Simulation summary

When VZn3 [Pm-3m] (at 8 GPa) is calculated with DFT (PBEsol), the DOS within ~0.2 eV of EF is 0.445 states/eV per atom, the mean carrier speed at the Fermi energy is 3.899 10⁵ m/s, the isotropic shear modulus μ (Hill approximation) is 88.30 GPa, the aggregate Young's modulus Y (VRH) is 226.2 GPa, the elastic stiffness coefficient c11 is 248.7 GPa and the elastic stiffness coefficient c12 is 133.6 GPa.
We ran LAK on BaB2H2 [P-3m1] and found that its DOS within ~0.2 eV of EF is 0.025 states/eV per atom.
When MoSi2-type Ti₂Pd [I4/mmm] (-1.5% biaxial strain in the (001) plane) is calculated with DFT (PBEsol), the DOS within ~0.2 eV of EF is 0.666 states/eV per atom, the mean carrier speed at the Fermi energy is 3.961 10⁵ m/s, the direction-averaged Drude plasma frequency is 4.544 eV, the ħω_p,ab is 4.692 eV, the ωp ∥ c is 4.231 eV and the ρ × λ (directional average) is 10.93 10⁻¹⁶ Ω m².
When AuCu3-type ScIn3 [Pm-3m] is calculated with DFT (PBE), the DOS within ~0.2 eV of EF is 0.500 states/eV per atom.
We ran DFT (r2SCAN) on NaCl-type ScS (+2% biaxial strain in the (111) plane) and found that its DOS within ~0.2 eV of EF is 0.519 states/eV per atom, its mean carrier speed at the Fermi energy is 7.286 10⁵ m/s, its direction-averaged Drude plasma frequency is 6.488 eV, its ħω_p,ab is 6.471 eV, its ωp ∥ c is 6.522 eV and its ρ × λ (directional average) is 9.027 10⁻¹⁶ Ω m².
We ran DFT-LDA on A15 Mo₃Ge [Pm-3n] (remark: doubtful) and found that its DOS within ~0.2 eV of EF is 0.514 states/eV per atom.
We ran AM05 on tetragonal Ti₂NbCN₂ [I4mm] (on the lattice of Hf2NbCN2) and found that its DOS within ~0.2 eV of EF is 0.377 states/eV per atom.
When hexagonal ReC₂ [P6₃/mmc] (on the lattice of ReB2) is calculated with DFT (PBEsol), the DOS within ~0.2 eV of EF is 0.563 states/eV per atom, the direction-averaged Drude plasma frequency is 8.281 eV, the ħω_p,ab is 7.903 eV, the ωp ∥ c is 8.990 eV, the ρ × λ (directional average) is 4.736 10⁻¹⁶ Ω m² and the basal-plane resistivity scaling figure of merit (ρ0λ) is 5.638 10⁻¹⁶ Ω m².
We ran LAK on TaAl2 [Fmmm] (on the lattice of TaW2) and found that its DOS within ~0.2 eV of EF is 0.478 states/eV per atom and its mean carrier speed at the Fermi energy is 7.035 10⁵ m/s.
We ran DFT (r2SCAN) on trigonal Al₂Cu [P-3m1] and found that its DOS within ~0.2 eV of EF is 0.251 states/eV per atom and its mean carrier speed at the Fermi energy is 9.765 10⁵ m/s.
When hexagonal NbP₂ [P6/mmm] is calculated with DFT (PBEsol), the DOS within ~0.2 eV of EF is 0.693 states/eV per atom, the mean carrier speed at the Fermi energy is 6.393 10⁵ m/s, the direction-averaged Drude plasma frequency is 8.688 eV, the ħω_p,ab is 8.612 eV, the ωp ∥ c is 8.837 eV and the ρ × λ (directional average) is 5.639 10⁻¹⁶ Ω m².
We ran vdW-DF-cx on Ta2NbRu3 [P4/mmm] and found that its DOS within ~0.2 eV of EF is 0.731 states/eV per atom.
We ran r2SCAN+SOC on cubic Nb₃Sn and found that its DOS within ~0.2 eV of EF is 1.385 states/eV per atom.
We ran LDA (VWN) on ZrWN [P3m1] and found that its DOS within ~0.2 eV of EF is 0.313 states/eV per atom and its mean carrier speed at the Fermi energy is 6.278 10⁵ m/s.
When tetragonal WVC [I-4m2] is calculated with DFT (PBEsol), the DOS within ~0.2 eV of EF is 0.655 states/eV per atom, the isotropic shear modulus μ (Hill approximation) is 139.0 GPa, the aggregate Young's modulus Y (VRH) is 351.4 GPa, the elastic stiffness coefficient c11 is 613.5 GPa, the elastic stiffness coefficient c12 is 132.2 GPa and the elastic stiffness coefficient c13 is 151.7 GPa.
We ran DFT (PBE) on fcc Ca [Fm-3m] and found that its DOS within ~0.2 eV of EF is 1.201 states/eV per atom, its mean carrier speed at the Fermi energy is 4.123 10⁵ m/s, its direction-averaged Drude plasma frequency is 4.529 eV and its ρ × λ (directional average) is 11.22 10⁻¹⁶ Ω m².
When cubic CaIr₂ [Fd-3m] (on the lattice of SrIr2) is calculated with MS2, the DOS within ~0.2 eV of EF is 1.018 states/eV per atom.
When EuGe2-type CaSi₂ is calculated with DFT (PBEsol), the DOS within ~0.2 eV of EF is 0.197 states/eV per atom, the mean carrier speed at the Fermi energy is 6.495 10⁵ m/s, the direction-averaged Drude plasma frequency is 3.358 eV, the ħω_p,ab is 3.650 eV, the ωp ∥ c is 2.681 eV and the ρ × λ (directional average) is 30.63 10⁻¹⁶ Ω m².
When rocksalt HfN [Fm-3m] is calculated with PW91, the DOS within ~0.2 eV of EF is 0.311 states/eV per atom and the mean carrier speed at the Fermi energy is 10.74 10⁵ m/s.
We ran revPBE on hexagonal Hf [P6/mmm] and found that its DOS within ~0.2 eV of EF is 0.714 states/eV per atom and its mean carrier speed at the Fermi energy is 3.647 10⁵ m/s.
We ran DFT (r2SCAN) on epsilon-TiH₂ and found that its DOS within ~0.2 eV of EF is 0.320 states/eV per atom.
We ran TPSS on tetragonal LaNi₂B₂C [I4/mmm] and found that its DOS within ~0.2 eV of EF is 0.379 states/eV per atom.
We ran rev-vdW-DF2 on cubic Li₂PdAl [F-43m] and found that its DOS within ~0.2 eV of EF is 0.370 states/eV per atom and its mean carrier speed at the Fermi energy is 8.467 10⁵ m/s.
When rhombohedral TaTiC₂ [R-3m] is calculated with DFT (PBEsol), the DOS within ~0.2 eV of EF is 0.294 states/eV per atom, the mean carrier speed at the Fermi energy is 6.757 10⁵ m/s, the isotropic shear modulus μ (Hill approximation) is 219.7 GPa, the aggregate Young's modulus Y (VRH) is 530.3 GPa, the elastic stiffness coefficient c11 is 591.6 GPa and the elastic stiffness coefficient c12 is 149.2 GPa.
When hexagonal Ti₂Ga [P6₃/mmc] is calculated with DFT (PBEsol), the DOS within ~0.2 eV of EF is 1.175 states/eV per atom.
We ran DFT (r2SCAN) on cubic GaIn₂ [Fm-3m] (on the lattice of PtIn2) and found that its DOS within ~0.2 eV of EF is 0.406 states/eV per atom, its direction-averaged Drude plasma frequency is 9.390 eV and its ρ × λ (directional average) is 7.824 10⁻¹⁶ Ω m².
We ran BLYP on Pt [Fm-3m] (+3.6% shear strain between [110] and [001]) and found that its DOS within ~0.2 eV of EF is 2.018 states/eV per atom, its mean carrier speed at the Fermi energy is 3.694 10⁵ m/s, its direction-averaged Drude plasma frequency is 7.911 eV, its ρ × λ (directional average) is 3.967 10⁻¹⁶ Ω m², its strain-induced change in total energy is 2.341 meV per atom and its τ is 1.383 GPa. In experiments on unstrained Pt (Fm-3m), the plasma energy is 5.15 eV (Drude fit by eye to infrared optical constants).
We ran DFT (PBE) on orthorhombic W₂IrCu [Pmm2] and found that its DOS within ~0.2 eV of EF is 0.638 states/eV per atom and its mean carrier speed at the Fermi energy is 4.026 10⁵ m/s.
We ran DFT-LDA on tetragonal VSb₂ [I4/mcm] and found that its DOS within ~0.2 eV of EF is 0.837 states/eV per atom.
When cubic NaAg₂Sb [Fm-3m] is calculated with DFT (PBEsol), the DOS within ~0.2 eV of EF is 0.139 states/eV per atom, the elastic stiffness coefficient c11 is 61.03 GPa, the elastic stiffness coefficient c12 is 61.76 GPa and the elastic stiffness coefficient c44 is 39.98 GPa.
We ran DFT (PBE) on cubic WPtGe₂ [Fm-3m] and found that its DOS within ~0.2 eV of EF is 0.260 states/eV per atom, its mean carrier speed at the Fermi energy is 6.665 10⁵ m/s, its direction-averaged Drude plasma frequency is 5.041 eV and its ρ × λ (directional average) is 15.32 10⁻¹⁶ Ω m².
We ran DFT (r2SCAN) on hexagonal Hf₃MoN₄ [P-6m2] (on the lattice of Nb3MoN4) and found that its DOS within ~0.2 eV of EF is 0.473 states/eV per atom.